Simulation summary

compound; space group; experiment; method; result
tetragonal Nb₄Ir₅Al; P4/mmm; -; r²SCAN; "unscreened free-carrier plasma energy ħω_p 6.67 eV; unscreened plasma energy (minimum over polarisation directions) 5.54 eV; opaque-surface solar absorptance α_sol 39 %; luminous transmittance T_lum for a 10 nm thin film 15 %; width of the energy range where the principal components of Re ε differ in sign 0.00 eV; mean imaginary part of the interband dielectric function from 800 to 2500 nm 20"
Rb3MnO4; C2; -; r2SCAN+U; "convex hull distance ΔE_hull 56 meV per atom; density 3.75 g/cm3"
triclinic Ba₂Co(AsO₄)₂; P-1; -; r2SCAN+U; "elastic constant C44 16.9 GPa; elastic constant C55 21.2 GPa; elastic constant C66 34.9 GPa; elastic constant C14 5.8 GPa; elastic constant C15 -3.4 GPa; elastic constant C16 -9.8 GPa"
gamma-TeO2; P212121; TeO2 (P43212): bulk modulus 45.3 GPa (single crystal, 303 K, resonant ultrasound spectroscopy); r²SCAN; "bandgap pressure coefficient α_P 14.7 meV/GPa; theoretical derivative of the band gap with respect to ln V -0.41 eV; theoretical dE_g^dir/d ln V 0.83 eV; bulk modulus B 27.6 GPa"
orthorhombic Hf₂Cu₃Ga; Fmmm; -; r²SCAN; "electric field gradient V_zz at Ga 9.78 ×10²¹ V/m²; asymmetry parameter of the electric field gradient at Ga 0.03; magnitude of the Ga quadrupole coupling constant 40.4 MHz; highest Ga NQR frequency 20.2 MHz"
tetragonal LAO; I4/mcm; LaAlO3 (amorphous): band gap 5.6 eV; HSE06; theoretical bandgap energy 4.9 eV
monoclinic Na₂InPaTe₄; P2/m; -; r2SCAN+rVV10; "distance between the nearest protactinium and tellurium atoms 3.04 angstrom; distance between the nearest indium and tellurium atoms 3.11 angstrom; distance between the nearest sodium and tellurium atoms 3.20 angstrom"
tetragonal Ca₁₁Sb₁₀; I4/mmm; -; r2SCAN+rVV10; "shortest Sb–Sb distance 2.94 angstrom; distance between the nearest calcium and antimony atoms 2.95 angstrom"
orthorhombic Ca₃Zn₄Si₄; Immm; -; r²SCAN; "reflectivity for light of wavelength 450 nm 56 %; reflectivity for light of wavelength 550 nm 55 %; reflectivity for light of wavelength 633 nm 52 %; reflectivity for light of wavelength 650 nm 52 %"
rhombohedral Co₃B₇O₁₃Cl boracite; -; -; HSE06; max abs(m) in Co atomic spheres 2.61 μB
tetragonal YCoAsH; P4/nmm; -; HSE06; max abs(m) in Co atomic spheres 1.28 μB
monoclinic Fe₂Ni₃; C2/m; -; r²SCAN; "optical dielectric constant (real part, 633 nm) -5.6; imaginary part of the relative permittivity at 633 nm 29"
tetragonal CaSmCuO₃Cl; P4/nmm; -; r²SCAN; "shear modulus μ 49.1 GPa; modulus of elasticity in tension 123 GPa; negative ratio of transverse to axial strain 0.25; density 5.49 g/cm3; bulk modulus B 65.6 GPa; universal anisotropy factor A_U 1.9"
cubic Au₃VSe₄; P-43m; -; r2SCAN+rVV10; "elastic constant C11 62.2 GPa; elastic constant C12 22.4 GPa; elastic constant C44 11.4 GPa"
triclinic Cu₂C₄N₂H₄SI₂; P-1; -; r2SCAN+rVV10; enthalpy of formation -0.1 eV per atom
orthorhombic NiCoTe₂; Ibam; -; r2SCAN+rVV10; ρλ along the worst axis 60.5 ×10⁻¹⁶ Ω m²
MnV2Te6; C2/m; -; r2SCAN+rVV10; mean atomic volume 26 A^3/atom
hexagonal V₃Ni₁₂Al; P-6m2; -; r²SCAN; "ρλ along the worst axis 33.4 ×10⁻¹⁶ Ω m²; current spin polarization 41 %"
orthorhombic Cs₄AuCl₃; Cmmm; -; r2SCAN+rVV10 shifted to the HSE06 gap; "long-wavelength limit of the optical refractive index n_∞ 1.73; high-frequency dielectric constant 3.00; real refractive index (589 nm) 1.79; long-wavelength birefringence 0.004; birefringence at 589 nm 0.008; Abbe number (ν_d) 19"
monoclinic Zr₃CTe₃; P2₁/m; -; HSE06; theoretical SOC-corrected band gap 0.00 eV
monoclinic C₁₃H₁₀ClNO; P2₁; -; r2SCAN+rVV10; "average Bader charge of C 0.13 e; average Bader charge of H 0.12 e; average Bader charge of O -1.27 e; average Bader charge of N -1.36 e; average Bader charge of Cl -0.27 e"
Ba2CuGe3; Fmmm; -; r²SCAN; "imaginary part of the dielectric constant due to interband transitions at 0.5 eV 17; imaginary part of the dielectric constant due to interband transitions at 0.75 eV 22; imaginary part of the dielectric constant due to interband transitions at 1 eV 19; imaginary part of the dielectric constant due to interband transitions at 1.25 eV 14; imaginary part of the dielectric constant due to interband transitions at 1.5 eV 16; imaginary part of the dielectric constant due to interband transitions at 2 eV 15"
tetragonal Hf₃Cu₂; I4/mmm; -; r²SCAN; "CIE L* 79; CIELAB a* 1; yellowness (b*) 2; CIELAB chroma C* 3"
tetragonal YNiRhGe₂; I-4m2; -; r²SCAN; enthalpy of formation -0.8 eV per atom